Calculated properties

Formula & Space group & Case & Theory & Remark & Result & measured \\
\hline
NiAl2 & P-3m1, no. 164 & Ge dopant on an Al site, 1 out of 18 & DFT (PBEsol) & - & lattice parameter a 2.789 Å; c-axis lattice parameter 6.028 Å; ⟨dNN⟩ (dopant site, 3-fold coordination) 2.447 Å; change in cell volume per atom 0.156 % & - \\
SnSi4C3Ge2 & Cm, no. 8 & Ga dopant on a Si site (site 4 of 4), 1 out of 12 & DFT (PBEsol) & - & lattice parameter a 5.945 Å; cell parameter along the b axis 3.433 Å; c-axis lattice parameter 14.99 Å; change in cell volume per atom -0.013 % & - \\
CsLuS2 & R-3m & - & r2SCAN meta-GGA & - & lattice parameter a 4.004 Å; c-axis lattice parameter 24.12 Å; density 5.532 g/cm3; avg. NN distance rNN 2.908 Å; smallest interatomic separation 2.722 Å & a = 3.98, c = 23.91 Å \\
Mg2ZnO3 & C2/m, no. 12 & - & DFT (PBE) & - & lattice parameter a 5.245 Å; cell parameter along the b axis 9.078 Å; c-axis lattice parameter 5.235 Å; density 4.581 g/cm3; avg. NN distance rNN 2.123 Å; β (conventional cell) 109.6 ° & - \\
CsFeS2 & Imm2 & P substituting for S (6-fold site), 1 in 16 & r2SCAN meta-GGA & - & lattice parameter a 7.210 Å; cell parameter along the b axis 12.05 Å; c-axis lattice parameter 5.454 Å; ⟨dNN⟩ (dopant site, 2-fold coordination) 2.176 Å; change in cell volume per atom -0.077 % & - \\
PbHg2Zn3Se6 & Cm, no. 8 & - & DFT (PBE) & - & lattice parameter a 15.32 Å; cell parameter along the b axis 4.165 Å; c-axis lattice parameter 11.26 Å; β (conventional cell) 111.9 ° & - \\
CuHfTiSb3 & Pmm2 & - & DFT (PBEsol) & - & lattice parameter a 3.761 Å; cell parameter along the b axis 3.847 Å; c-axis lattice parameter 8.333 Å & - \\
γ-germanium nitride & Fd-3m, no. 227 & S dopant on a N site, 1 out of 16 & DFT (PBEsol) & - & lattice parameter a 8.364 Å; ⟨dNN⟩ (dopant site, 4-fold coordination) 2.316 Å; change in cell volume per atom 4.964 % & - \\
PtPdNi2Si4 & Pm, no. 6 & Co dopant on a Pt site, 1 out of 4 & DFT (PBE) & - & lattice parameter a 5.377 Å; cell parameter along the b axis 3.448 Å; c-axis lattice parameter 5.851 Å; ⟨dNN⟩ (dopant site, 10-fold coordination) 2.511 Å; change in cell volume per atom -1.729 % & - \\
silver chloride & - & (001)-cut slab, roughly 11 angstroms thick & DFT (PBEsol) & - & lattice parameter a 3.850 Å; avg. NN distance rNN 2.692 Å; out-of-plane distance between the outermost atoms 8.349 Å & - \\
GaBP2 & P-4m2 & Si substituting for Ga, 25% Si & r2SCAN meta-GGA & - & lattice parameter a 3.468 Å; c-axis lattice parameter 5.114 Å; ⟨dNN⟩ (dopant site, 4-fold coordination) 2.260 Å; change in cell volume per atom -1.692 % & - \\
Pt4Se5Te3 & P3m1 & Cl substituting for Te (site 1 of 3), 1 in 9 & PBE+D3(BJ) & - & lattice parameter a 3.872 Å; c-axis lattice parameter 19.59 Å; ⟨dNN⟩ (dopant site, 3-fold coordination) 2.600 Å; change in cell volume per atom -0.386 % & - \\
HfZrSe3Te & Pm & - & r2SCAN+D3(BJ) & - & lattice parameter a 6.403 Å; cell parameter along the b axis 3.821 Å; c-axis lattice parameter 6.608 Å & - \\
KBi2 & Fd-3m & - & DFT (PBE) & - & lattice parameter a 9.614 Å & a = 9.501 Å (C15) \\
zinc-blende hafnium carbide & - & - & DFT (PBEsol) & - & lattice parameter a 4.994 Å; density 10.16 g/cm3; avg. NN distance rNN 2.163 Å; smallest interatomic separation 2.163 Å & HfC (cubic, Fm-3m): density = 12.3 g/cm³ (293 K) \\
MgY2 & R32 & La substituting for Y (next to 4 Mg and 8 Y), 1 in 16 & DFT (PBEsol) & - & lattice parameter a 5.922 Å; c-axis lattice parameter 16.79 Å; ⟨dNN⟩ (dopant site, 12-fold coordination) 3.443 Å; change in cell volume per atom 0.697 % & - \\
Ti3Co3Ge2Si & P-62m, no. 189 & As dopant on a Ge site, dopant: As, 16.7% & DFT (PBEsol) & - & lattice parameter a 6.071 Å; c-axis lattice parameter 3.657 Å; ⟨dNN⟩ (dopant site, 9-fold coordination) 2.506 Å; change in cell volume per atom -0.128 % & - \\
Ta & Im-3m & - & DFT (PBE) & - & lattice parameter a 3.316 Å & a = 3.306 Å (cubic, powder) \\
ordered GaP0.8As0.2 & Cm, no. 8 & Mg dopant on a Ga site (site 2 of 5), 1 out of 15 & DFT-LDA & - & lattice parameter a 6.681 Å; cell parameter along the b axis 3.857 Å; c-axis lattice parameter 15.94 Å; ⟨dNN⟩ (dopant site, 4-fold coordination) 2.459 Å; change in cell volume per atom 1.176 % & - \\
sodium iron arsenide & P4/nmm, no. 129 & - & DFT (PBE) & doubtful & lattice parameter a 3.926 Å; c-axis lattice parameter 6.894 Å; density 4.806 g/cm3; avg. NN distance rNN 2.558 Å; smallest interatomic separation 2.342 Å & a = 3.945, c = 6.997 Å (tetragonal, above structural transition at 52 K) \\
In5P2AsSb2 & P1 & - & r2SCAN meta-GGA & - & lattice parameter a 4.386 Å; cell parameter along the b axis 6.203 Å; c-axis lattice parameter 11.59 Å & - \\
karelianite (vanadium sesquioxide) & - & - & DFT (PBEsol) & - & lattice parameter a 4.781 Å; c-axis lattice parameter 14.24 Å; density 5.296 g/cm3; avg. NN distance rNN 1.949 Å; smallest interatomic separation 1.949 Å & a = 4.952, c = 14.005 Å (corundum, 298 K), density = 4.87 g/cm³ (293 K) \\
LiFeP & P4/nmm, no. 129 & - & DFT (PBEsol) & - & lattice parameter a 3.660 Å; c-axis lattice parameter 5.866 Å; density 3.962 g/cm3; avg. NN distance rNN 2.338 Å; smallest interatomic separation 2.200 Å & a = 3.698 Å (tetragonal 111-type, 300 K, powder XRD) \\
ordered In0.125Ga0.875Se & P3m1, no. 156 & - & PBE+D3(BJ) & - & lattice parameter a 3.808 Å; c-axis lattice parameter 32.00 Å & - \\
thorium monoantimonide & - & (001)-cut slab, roughly 13 angstroms thick & DFT (PBEsol) & - & lattice parameter a 4.451 Å; avg. NN distance rNN 3.120 Å; out-of-plane distance between the outermost atoms 9.968 Å & - \\
NbMo2 & P-3m1 & - & DFT (PBEsol) & - & lattice parameter a 3.030 Å; c-axis lattice parameter 6.187 Å; density 9.614 g/cm3; avg. NN distance rNN 2.673 Å; smallest interatomic separation 2.640 Å & - \\
Sc2AlN3 & I4/mmm, no. 139 & - & DFT (PBE) & - & lattice parameter a 3.129 Å; c-axis lattice parameter 13.07 Å & - \\
ordered In0.25Ga0.75Se & P3m1, no. 156 & - & PBE+D3(BJ) & - & lattice parameter a 3.836 Å; c-axis lattice parameter 16.10 Å & - \\
wurtzite indium nitride & - & -1.5% biaxial strain in the (0001) plane & DFT (PBEsol) & - & lattice parameter a 3.478 Å; c-axis lattice parameter 5.771 Å & InN (hexagonal, P63mc): a = 3.548 Å (unstrained) \\
C54-titanium disilicide & - & Nb dopant on a Ti site, dopant: Nb, 8.33% & r2SCAN meta-GGA & - & lattice parameter a 4.790 Å; cell parameter along the b axis 8.241 Å; c-axis lattice parameter 8.532 Å; ⟨dNN⟩ (dopant site, 10-fold coordination) 2.695 Å; change in cell volume per atom 0.310 % & - \\
NbSiC2 & P3m1, no. 156 & - & DFT (PBE) & - & lattice parameter a 3.220 Å; c-axis lattice parameter 11.02 Å & - \\
ordered Zr0.5Ti0.5Si & Pmc21, no. 26 & - & DFT (PBE) & - & lattice parameter a 3.729 Å; cell parameter along the b axis 5.180 Å; c-axis lattice parameter 6.810 Å; density 4.930 g/cm3; avg. NN distance rNN 2.550 Å; smallest interatomic separation 2.439 Å & - \\